{"compound": "In4Cd3", "space_group": "R-3m", "system": "at 3 GPa", "method": "optB88-vdW", "remark": "doubtful", "density of states within about 0.2 eV of the Fermi level [states/eV per atom]": 0.413}
{"compound": "Cu3 Pt5", "space_group": "Cmmm", "method": "DFT (LDA)", "calculated band gap [eV]": 0.00}
{"compound": "O2 Si1", "space_group": "Ia-3d", "system": "-1.5% biaxial strain in the (111) plane", "method": "DFT (PBEsol)", "volume [Å³/atom]": 17.1, "experiment": "unstrained O2 Si1 (P3221): volume = 12.55 Å³/atom (diffraction)"}
{"compound": "TaIr2", "space_group": "Fd-3m", "method": "DFT (PBEsol)", "bulk modulus [GPa]": 325}
{"compound": "Bi3 Cs1 Rb1", "space_group": "Fmmm", "method": "DFT (r2SCAN)", "density [g/cm³]": 5.877, "mean distance to the nearest neighbour [Å]": 3.370, "lattice constant a [Å]": 9.245, "lattice constant b [Å]": 11.77, "lattice constant c [Å]": 17.56, "mean distance from the Rb site to its 10 nearest neighbours [Å]": 4.021}
{"compound": "C1 Si4", "space_group": "I41/amd", "method": "hybrid DFT (HSE06)", "bulk modulus [GPa]": 126}
{"compound": "C4H10", "space_group": "P21/c", "system": "at 1 GPa", "method": "PET-OMAD-S+D3(BJ) (machine-learned potential)", "volume [Å³/atom]": 6.6}
{"compound": "Bi2 O2 Te1", "space_group": "I4/mmm", "system": "+1.6% biaxial strain in the (100) plane", "method": "SCAN+rVV10", "density of states within about 0.2 eV of the Fermi level [states/eV per atom]": 0.050, "energy relative to the unstrained cell [meV/atom]": 3.576, "mean in-plane stress, positive in tension [GPa]": 1.937}
{"compound": "Ga2Al4As5P", "space_group": "P3m1", "method": "DFT (LDA)", "volume [Å³/atom]": 21.9}
{"compound": "C3 Hf4", "space_group": "R-3m", "method": "hybrid DFT (HSE06)", "calculated band gap [eV]": 0.00}
{"compound": "Ag1 Sb1 Te1", "space_group": "Pnma", "method": "SevenNet-l3i5 (machine-learned potential)", "bulk modulus [GPa]": 29}
{"compound": "Nb1 Se1 Ta1", "space_group": "I4mm", "method": "r2SCAN+D3(BJ)", "density of states within about 0.4 eV of the Fermi level [states/eV per atom]": 0.547, "energy relative to the P4mm order with 54% unlike pairs [meV/atom]": -18.09}
{"compound": "Ca1 Pb4 Te5", "space_group": "I4/m", "method": "DFT (PBEsol)", "formation energy [eV/atom]": -0.62}
{"compound": "Ge1 Ni1 Si1 Zr2", "space_group": "C2/m", "system": "-2.4% biaxial strain in the (001) plane", "method": "DFT (r2SCAN)", "lattice constant a [Å]": 9.647, "lattice constant b [Å]": 3.813, "lattice constant c [Å]": 9.719, "density [g/cm³]": 7.133, "mean distance to the nearest neighbour [Å]": 2.464, "shortest distance from Ni to its first shell of neighbours [Å]": 2.237}
{"compound": "Al2B2P3Sb", "space_group": "R3m", "method": "DFT (LDA)", "calculated band gap [eV]": 0.58}
{"compound": "Ca1 Li2 Sn2 Y1", "space_group": "P-3m1", "method": "DFT (PBEsol)", "elastic constant C33 [GPa]": 64.81, "elastic constant C44 [GPa]": 30.75, "Poisson's ratio (Hill average)": 0.186, "longitudinal speed of sound in a polycrystal [km/s]": 4.420, "transverse speed of sound in a polycrystal [km/s]": 2.745, "elastic Debye temperature [K]": 314.4}
{"compound": "B2 C1 Pt2 Y1", "space_group": "I4/mmm", "system": "+2% uniaxial strain along [001]", "method": "r2SCAN+SOC", "volume [Å³/atom]": 12.9}
{"compound": "Au1 Co1 Fe1 V1", "space_group": "Pmmm", "method": "DFT (r2SCAN)", "remark": "doubtful", "formation energy [eV/atom]": 0.00}
{"compound": "C3 Ti2 W2", "space_group": "R-3m", "method": "DFT (PBEsol)", "density of states within about 0.2 eV of the Fermi level [states/eV per atom]": 0.472}
{"compound": "Bi2 In1 La1 O6", "space_group": "R3", "method": "MACE-MPA-0+D3(BJ) (machine-learned potential)", "elastic constant C44 [GPa]": 28.66, "Poisson's ratio (Hill average)": 0.407, "longitudinal speed of sound in a polycrystal [km/s]": 3.636, "transverse speed of sound in a polycrystal [km/s]": 1.441, "elastic Debye temperature [K]": 193.6}
{"compound": "Dy1 Mo1 O4", "space_group": "I41/amd", "method": "HISS", "magnetic moment [μB/atom]": 0.67}
{"compound": "Mo1 Ni3", "space_group": "R-3m", "system": "on the lattice of MoPd3", "method": "HSEsol", "density of states within about 0.2 eV of the Fermi level [states/eV per atom]": 0.662, "spin polarisation near the Fermi level [%]": -17.51, "largest spin moment on one atom [μB]": 0.968}
{"compound": "Pt2Pd8MgInGe2", "space_group": "I4/mmm", "system": "+2.4% biaxial strain in the (001) plane", "method": "MS-B86bl", "density of states within about 0.4 eV of the Fermi level [states/eV per atom]": 0.657}
{"compound": "Ni2CuIn", "space_group": "Fm-3m", "method": "hybrid DFT (HSE06)", "remark": "without LO-TO splitting", "highest zone-center phonon [cm-1]": 226}